[LDA (VWN)] half-Heusler BiNiY (space group No. 216), -1.5% biaxial strain in the (001) plane: calculated band gap = 0.16 eV
[WC] ZrNCl, sheet, -2.4% biaxial strain in its plane: calculated band gap = 1.97 eV
[PBE] AgCu₅Sn₂ (space group No. 6), +2.4% uniaxial strain along [001], other dimensions held: calculated band gap = 0.00 eV
[WC] Pt5InP (space group P4/mmm), +1% biaxial strain in the (110) plane: calculated band gap = 0.00 eV
[PBE] zinc-blende SZn (space group No. 216), at 6 GPa: calculated band gap = 2.33 eV; vs measured: SZn (cubic, F-43m) at ambient pressure: band gap = 3.68 eV (298 K)
[PBE] TiVCo2Si2 (space group Pmc21), -1.2% uniaxial strain along [001]: calculated band gap = 0.00 eV
[optB88-vdW] Al3Nb3N8 (space group R-3m): calculated band gap = 0.81 eV
[AM05] Ba₂MnSb₄Ti (space group No. 119), +2.25% shear strain between [110] and [001] (remark: doubtful): calculated band gap = 0.00 eV
[PBE] FeNiB2 (space group Pmc21), -2.25% uniaxial strain along [100], other dimensions held: calculated band gap = 0.00 eV
[r2SCAN] BInSb₂ (space group No. 115), +3% uniaxial strain along [001], other dimensions held: calculated band gap = 0.00 eV
[HSEsol] Ge₅SSeTe₃ (space group No. 8), +3% uniaxial strain along [010]: calculated band gap = 0.67 eV
[PW91] IrMn₆Ni (space group No. 187): calculated band gap = 0.00 eV
[optB88-vdW] OY (space group No. 216), -2% biaxial strain in the (110) plane: calculated band gap = 0.00 eV
[HSE06] I, ultrathin sheet: calculated band gap = 0.00 eV
[GW (G0W0 from PBEsol)] AlGa₂N₃ (space group No. 156), +1.5% uniaxial strain along [11-20]: calculated band gap = 3.72 eV; vs measured: AlGa2N3 (alloy, P63mc): band gap = 4.09 eV (film, photoluminescence peak)
[PBE] ZrTiSi4 (space group Amm2), +3% biaxial strain in the (001) plane, other dimensions held: calculated band gap = 0.00 eV